Calculations on Nb2VO6 (P42/mnm, No. 136) with HSEsol (remark: not the ground state) yield a maximum local spin moment of 2.150 μ_B.

With DFT-HSE06, we obtain for cubic perovskite SrFeO3 (Pm-3m, No. 221) a maximum local spin moment of 3.631 μ_B. Experimentally, it has an ordered moment of 2.96 μB (for Fe, at 2 K, by neutron diffraction, on a single crystal).

With r2SCAN+rVV10, we obtain for K2MnHgCl6 (P-1, No. 2) (remark: not the ground state) a maximum local spin moment of 4.523 μ_B.

With DFT-r2SCAN, we obtain for K2MnCl4Br2 (I4/mmm, No. 139) a maximum local spin moment of 3.063 μ_B.

With DFT-PBEsol, we obtain for the (001) surface of Cs2VF4 (I4/mmm) (14.6 Å film) (remark: not the ground state; doubtful: the k-mesh, or the interpolation on it, may be too coarse) a maximum local spin moment of 2.305 μ_B.

Calculations on a 2D slab of CrI3 with mBEEF yield a maximum local spin moment of 3.249 μ_B.

Calculations on Ag_Ir (site 1 of 2) in RuIr2Co (I-4m2, No. 119) (1/16 substitution) with BLYP (remark: doubtful) yield a maximum local spin moment of 0.069 μ_B.

Calculations on Te_Br (site 2 of 2) in FeZrBr6 (C2/m, No. 12) (1/24 substitution) with r2SCAN+rVV10 (remark: doubtful: the run may have ended in a false, metastable or unconverged electronic or spin state) yield a maximum local spin moment of 3.599 μ_B.

With DFT-PBEsol, we obtain for the Rb2TiF5(100) surface (Immm, No. 71) (film 10.0 angstroms in thickness) a maximum local spin moment of 0.815 μ_B.

Calculations on Fe substituting for Rh in K4RhO5 (I4) (1 in 4) with DFT-r2SCAN yield a maximum local spin moment of 2.212 μ_B.

With DFT-PBEsol, we obtain for LiGdS2 (R-3m, No. 166) a maximum local spin moment of 6.774 μ_B.

With DFT-PBEsol, we obtain for Mg2InCr3S8 (R-3m, No. 166) (remark: not the ground state) a maximum local spin moment of 2.778 μ_B.

Calculations on the Rb2LiCrI6(10-10) surface (P-3m1, No. 164) (film 13.6 angstroms in thickness) with r2SCAN+rVV10 yield a maximum local spin moment of 3.178 μ_B.

With mBEEF, we obtain for Ta2VO6 (P42/mnm, No. 136) (remark: not the ground state) a maximum local spin moment of 2.503 μ_B.

Calculations on Sr2FeNbO6 (P21/c, No. 14) with DFT-r2SCAN (remark: not the ground state) yield a maximum local spin moment of 4.068 μ_B.

Calculations on W_In in thortveitite-type In2Si2O7 (1/6 substitution) with DSH (remark: doubtful: differences from other cells or methods may come from unequal k-meshes, smearings or other settings) yield a maximum local spin moment of 1.780 μ_B.